Computed values

Crystal	Symmetry	Case	Theory	Remark	Result	experimental value
Cs<sub>2</sub>S<sub>4</sub>O<sub>13</sub>	C2/c, no. 15	-	r2SCAN+rVV10	-	density 3.11 g/cm³; energy above competing phases -1 meV/atom; cohesive energy 4.27 eV/atom	-
vanadium dioxide(M1)	P2<sub>1</sub>/c, no. 14	-	r2SCAN+U	-	swelling on filling with Li 9.1 %; mean voltage on filling with Li 2.33 V; energy above rivals once filled with Li 73 meV per atom; Li atoms taken up per formula unit 0.5; mean binding energy of Li in the voids 2.33 eV	-
Mg3ZnS4	P-43m	-	DFT-r2SCAN	-	bulk modulus 64 GPa	-
Nb2Mo2C3	C2/m	-	DFT-r2SCAN	-	formation energy -0.4 eV per atom	-
Sr<sub>10</sub>Ni<sub>5</sub>O<sub>19</sub>	Immm, no. 71	neutral Va<sub>O</sub> defect	DFT-r2SCAN	-	change of the net moment by a vacancy -0.20 μB	-
Th3FeNiN5(1 0 0) surface	#12	-	DFT-r2SCAN	on (100), next to N and Th	barrier to splitting gaseous H2 in r2SCAN 0.2 eV; transition-state energy for splitting H2 in r2SCAN 0.20 eV; energy of H2's fragments side by side in r2SCAN -0.27 eV	-
chalcopyrite lithium gallium telluride	I-42d, no. 122	(211) face	DFT-r2SCAN	-	surface energy 0.4 J/m²	-
BaSrC<sub>3</sub>	P-1, no. 2	-	r2SCAN+rVV10	-	formation energy -0.2 eV per atom	-
Mg<sub>5</sub>InGa<sub>6</sub>Al<sub>3</sub>Te<sub>20</sub>	C2, no. 5	-	DFT-r2SCAN	-	shear modulus 17 GPa; Young's modulus 42 GPa	-
LaCuTe<sub>2</sub>	Pnma, no. 62	-	DD-r2SCANH with spin-orbit coupling	-	calculated band gap 1.4 eV	-
Sr<sub>5</sub>V<sub>3</sub>O<sub>13</sub>	P-6, no. 174	(10-11) face	DFT-r2SCAN	may be polar	surface energy 0.7 J/m²	-
PbLaMgTaO6	R3	-	DFT-r2SCAN	-	net magnetic moment 0.0 μB per atom	-
Ba5Sn3O	I4/mcm	(112) surface	DFT-r2SCAN	on (112), N next to Ba, H to O	energy of NH3's fragments side by side in r2SCAN -0.42 eV	-
Mg<sub>2</sub>AlGe<sub>2</sub>P<sub>5</sub>	C222<sub>1</sub>, no. 20	-	DFT-HSE06	-	calculated least direct gap 2.27 eV; calculated band gap with spin-orbit coupling 2.10 eV	-
Sc3Ge6SbTe12	P-1	-	DD-RSH-CAM with spin-orbit coupling	-	calculated excess of the least direct gap over the band gap by DD-RSH-CAM 0.05 eV	-
Mg<sub>2</sub>Cu<sub>3</sub>Ga	P4<sub>1</sub>32, no. 213	slab: large	DFT-r2SCAN	-	adsorption energy of H by r2SCAN -0.59 eV	-
D88 pentatitanium trisilicide	-	-	DFT-r2SCAN	-	volume 15 Å³ per atom	volume 15.57 Å³/atom (diffraction)
Ba<sub>3</sub>Sb<sub>2</sub>O	Pbam, no. 55	-	r2SCAN+rVV10	-	shear modulus 22 GPa; Young's modulus 54 GPa	-
palladium(II) selenide	P4<sub>2</sub>/mbc, no. 135	neutral Va<sub>Se</sub> defect, Se-rich	DFT-r2SCAN	-	formation energy 2.7 eV	-
Al2CeLaO6	#155	-	r2SCAN+U	-	formation energy -3.7 eV per atom	-
Mn<sub>4</sub>BBi<sub>2</sub>	I4/m, no. 87	-	DFT-r2SCAN	-	density 8.66 g/cm³; energy above competing phases 152 meV/atom; cohesive energy 3.38 eV/atom; states at Fermi level 0.52 per eV per atom	-
Bi<sub>2</sub>Ge<sub>3</sub>Se<sub>6</sub>	R3m, no. 160	-	r2SCAN+rVV10	-	density 6.52 g/cm³; energy above competing phases 78 meV/atom; cohesive energy 3.30 eV/atom; states at Fermi level 0.16 per eV per atom	-
Ti<sub>4</sub>Ag<sub>2</sub>Au<sub>3</sub>C<sub>3</sub>	P6<sub>3</sub>/mmc, no. 194	(0001) face	DFT-PBEsol	-	surface energy 1.0 J/m²	-
Pt<sub>2</sub>In<sub>3</sub>Sn	Pn-3m, no. 224	(111) face, slab: large	DFT-r2SCAN	-	adsorption energy of C by r2SCAN 4.52 eV; adsorption energy of CH3 by r2SCAN 0.63 eV; adsorption energy of C less that of CH3 by r2SCAN 3.88 eV	-